{"formula": "stannite Cu₂CdSnTe₄", "xc": "DFT-HSE06", "calculated widest DOS gap near the Fermi level EF [eV]": 0.807, "calculated energy of the lowest unoccupied state relative to the highest occupied state [eV]": 0.807}
{"formula": "MgZnGe₃O₈", "sg": "No. 8", "xc": "DFT-r2SCAN", "calculated widest DOS gap near the Fermi level EF [eV]": 3.552, "calculated energy of the lowest unoccupied state relative to the highest occupied state [eV]": 3.552}
{"formula": "Rb2Cd2SSe2", "sg": "C2/m", "xc": "DFT-HSE06", "calculated widest DOS gap near the Fermi level EF [eV]": 2.265, "calculated energy of the lowest unoccupied state relative to the highest occupied state [eV]": 2.265}
{"formula": "BaSrSiO4", "sg": "P21/m", "case": "neutral Ba vacancy, 28-atom cell", "xc": "DFT-HSE06", "calculated widest DOS gap near the Fermi level EF [eV]": 4.645, "calculated energy of the lowest unoccupied state relative to the highest occupied state [eV]": 0.151, "total spin moment per cell [μB]": 2, "maximum spin magnetic moment on a single atom [μB]": 0.522}
{"formula": "W3MoSe3Te5", "sg": "Cm", "case": "Bi substituting for Se (site 3 of 3), 1 in 6", "xc": "rVV10", "remark": "doubtful: the moment doesn't fit the electron count, so bands are partly filled on this k-mesh", "calculated widest DOS gap near the Fermi level EF [eV]": 0.417, "calculated energy of the lowest unoccupied state relative to the highest occupied state [eV]": 0.000}
{"formula": "TlIn4I5", "sg": "R-3m", "xc": "r²SCANh", "calculated widest DOS gap near the Fermi level EF [eV]": 2.018, "calculated energy of the lowest unoccupied state relative to the highest occupied state [eV]": 2.018}
{"formula": "Ga4BP5", "sg": "I-4m2", "xc": "DFT-PBEsol", "calculated widest DOS gap near the Fermi level EF [eV]": 0.501, "calculated energy of the lowest unoccupied state relative to the highest occupied state [eV]": 0.501}
{"formula": "Lu₂ScAlO₆", "sg": "No. 12", "case": "point defect Y_Sc, 1/4 substitution", "xc": "DSH", "calculated widest DOS gap near the Fermi level EF [eV]": 6.599, "calculated energy of the lowest unoccupied state relative to the highest occupied state [eV]": 6.599}
{"formula": "CdAl₄P₄Se", "sg": "No. 160", "xc": "DFT-HSE06", "calculated widest DOS gap near the Fermi level EF [eV]": 2.269, "calculated energy of the lowest unoccupied state relative to the highest occupied state [eV]": 2.269}
{"formula": "ordered AgIn₀.₅Ga₀.₅Te₂", "sg": "No. 121", "xc": "DFT-HSE06", "calculated widest DOS gap near the Fermi level EF [eV]": 0.630, "calculated energy of the lowest unoccupied state relative to the highest occupied state [eV]": 0.630, "lab value": "AgIn0.5Ga0.5Te2 (alloy, I-42d): band gap 1.12 eV (film, 295 K, optical absorption edge)"}
{"formula": "SnGe₅SSe₅", "sg": "No. 6", "case": "point defect Te_Se (site 5 of 5), 1/10 substitution", "xc": "rSCAN", "calculated widest DOS gap near the Fermi level EF [eV]": 0.247, "calculated energy of the lowest unoccupied state relative to the highest occupied state [eV]": 0.247}
{"formula": "post-perovskite NaZnF₃", "sg": "No. 63", "case": "point defect V_Na×, 30-site supercell", "xc": "DFT-PBEsol", "remark": "doubtful", "calculated widest DOS gap near the Fermi level EF [eV]": 4.333}
{"formula": "Mg₅ZnO₆", "sg": "No. 155", "case": "point defect V_Mg× (site 1 of 2), 48-site supercell", "xc": "DFT-PBEsol", "calculated widest DOS gap near the Fermi level EF [eV]": 2.768, "calculated energy of the lowest unoccupied state relative to the highest occupied state [eV]": 0.000}
{"formula": "ordered In₀.₄Al₀.₆P₀.₄As₀.₆", "sg": "No. 8", "case": "point defect Sn_Al (next to 1 As and 3 P), 1/15 substitution", "xc": "DFT-r2SCAN", "calculated widest DOS gap near the Fermi level EF [eV]": 1.399, "calculated energy of the lowest unoccupied state relative to the highest occupied state [eV]": 0.000}
{"formula": "In2SeS", "sg": "P-6m2", "xc": "DFT-HSE06", "calculated widest DOS gap near the Fermi level EF [eV]": 1.290, "calculated energy of the lowest unoccupied state relative to the highest occupied state [eV]": 1.290}
{"formula": "ordered HfGe₀.₅Si₀.₅O₄", "sg": "No. 35", "case": "point defect Zr_Hf (site 1 of 2), 1/8 substitution", "xc": "DFT-r2SCAN", "calculated widest DOS gap near the Fermi level EF [eV]": 3.409, "calculated energy of the lowest unoccupied state relative to the highest occupied state [eV]": 3.409}
{"formula": "LaGaOS₂", "sg": "No. 57", "xc": "r²SCAN0", "calculated widest DOS gap near the Fermi level EF [eV]": 4.014, "calculated energy of the lowest unoccupied state relative to the highest occupied state [eV]": 4.014, "lab value": "band gap 3.0 eV (diffuse reflectance)"}
{"formula": "CuBC₄N₄", "sg": "No. 215", "xc": "DFT-HSE06", "calculated widest DOS gap near the Fermi level EF [eV]": 4.822, "calculated energy of the lowest unoccupied state relative to the highest occupied state [eV]": 4.822}
{"formula": "GdTaO₄", "sg": "No. 13", "xc": "PBE0", "calculated widest DOS gap near the Fermi level EF [eV]": 6.489, "calculated energy of the lowest unoccupied state relative to the highest occupied state [eV]": 6.489, "maximum spin magnetic moment on a single atom [μB]": 6.843}
{"formula": "PdSiS2Se", "sg": "C2/m", "case": "Bi substituting for Se, 1 in 6", "xc": "rVV10", "calculated widest DOS gap near the Fermi level EF [eV]": 0.326, "calculated energy of the lowest unoccupied state relative to the highest occupied state [eV]": 0.151}
{"formula": "SiO₂", "sg": "No. 72", "xc": "HSEsol", "calculated widest DOS gap near the Fermi level EF [eV]": 7.535, "calculated energy of the lowest unoccupied state relative to the highest occupied state [eV]": 7.535, "lab value": "SiO2 (quartz, P3121): band gap 9.0 eV (approximate)"}
{"formula": "In₅NP₄", "sg": "No. 82", "case": "point defect V_In× (next to 1 N), 30-site supercell", "xc": "DFT-HSE06", "calculated widest DOS gap near the Fermi level EF [eV]": 0.438, "calculated energy of the lowest unoccupied state relative to the highest occupied state [eV]": 0.102, "total spin moment per cell [μB]": 1, "maximum spin magnetic moment on a single atom [μB]": 0.104}
{"formula": "ordered YSc₀.₅Ga₀.₅N₂", "sg": "No. 12", "xc": "SCAN+rVV10", "calculated widest DOS gap near the Fermi level EF [eV]": 0.981, "calculated energy of the lowest unoccupied state relative to the highest occupied state [eV]": 0.981}
{"formula": "HfZr₂S₄Se₂", "sg": "No. 164", "case": "point defect Br_Se, 1/8 substitution", "xc": "v2-sregTM", "remark": "doubtful", "calculated widest DOS gap near the Fermi level EF [eV]": 0.560}